{"formula": "Tl2Bi2US6", "sg": "C2/m", "xc": "r2SCAN+rVV10", "number of 6d electrons per uranium atom in filled states": 2.4, "number of 5f electrons per uranium atom in filled states": 2.9, "mean energy of the filled uranium 5f states measured from the valence band edge [eV]": -0.71, "number of 3p electrons per sulfur atom in filled states": 4.6, "mean energy of the filled sulfur 3p states measured from the valence band edge [eV]": -2.86}
{"formula": "CaBi2O4", "sg": "C2/c", "xc": "r2SCAN shifted to the HSE06 gap", "refractive index in the long-wavelength limit": 2.13, "electronic dielectric constant": 4.53, "589 nm refractive index": 2.21, "birefringence Δn at long wavelengths": 0.068, "optical birefringence at 589 nm": 0.081, "Abbe value": 18}
{"formula": "SnCu6Pd", "sg": "P-6m2", "xc": "r²SCAN", "theoretical band-gap energy [eV]": 0.00}
{"formula": "PtSc2Ge", "sg": "P21/m", "xc": "r²SCAN", "ΔEf [eV atom⁻¹]": -1.14}
{"formula": "Au2AgPdLa4", "sg": "R-3m", "xc": "r²SCAN", "volume per atom [Å³/atom]": 26.5}
{"formula": "α-quartz-type GaAsO4", "sg": "P3121", "xc": "r²SCAN", "second-order elastic constant C11 [GPa]": 55.2, "second-order elastic constant C12 [GPa]": 22.4, "second-order elastic constant C13 [GPa]": 24.1, "second-order elastic constant C33 [GPa]": 99.3, "second-order elastic constant C44 [GPa]": 28.4, "second-order elastic constant C14 [GPa]": -0.3, "measured": "C11 59.32 GPa (single crystal, Brillouin spectroscopy), C12 21.1 GPa (single crystal, Brillouin spectroscopy), C33 103.5 GPa (single crystal, Brillouin spectroscopy), C44 30.7 GPa (single crystal, Brillouin spectroscopy)"}
{"formula": "AgPtBa6", "sg": "P-31c", "xc": "r²SCAN", "shear modulus G [GPa]": 6.4, "E-modulus [GPa]": 16.5, "Poisson's ratio ν": 0.28, "ρ [g/cm3]": 4.40, "hydrostatic bulk modulus [GPa]": 12.7, "universal anisotropy factor AU": 0.54}
{"formula": "ScV2B6", "sg": "P6/mmm", "xc": "r²SCAN", "ΔEf [eV atom⁻¹]": -0.82}
{"formula": "W2Sc4Ge3C3", "sg": "C2/c", "xc": "r²SCAN", "Sc 3d projected DOS at the Fermi level (states/eV per Sc atom)": 0.31, "W 5d projected DOS at the Fermi level (states/eV per W atom)": 0.59, "Ge 4s projected DOS at the Fermi level (states/eV per Ge atom)": 0.019, "Ge 4p projected DOS at the Fermi level (states/eV per Ge atom)": 0.20, "C 2p projected DOS at the Fermi level (states/eV per C atom)": 0.066}
{"formula": "Pd9SrGe3", "sg": "C2/m", "xc": "r²SCAN", "optical absorption per unit volume of a small spherical particle in water between 400 and 700 nm [μm²/μm³]": 20, "optical absorption per unit volume of a small spherical particle in water between 700 and 1350 nm [μm²/μm³]": 4.9}
{"formula": "CoFe", "sg": "Fd-3m", "xc": "r²SCAN", "fractional change in magnetic moment per fractional change in volume": 0.39, "hydrostatic bulk modulus [GPa]": 201, "measured": "CoFe (Pm-3m): bulk modulus 188 GPa (300 K)"}
{"formula": "Sn3Zn5Sr2", "sg": "P4mm", "xc": "r²SCAN", "reflectivity at 450 nm [%]": 54, "reflectivity at 550 nm [%]": 57, "reflectivity at 633 nm [%]": 55, "reflectivity at 650 nm [%]": 54}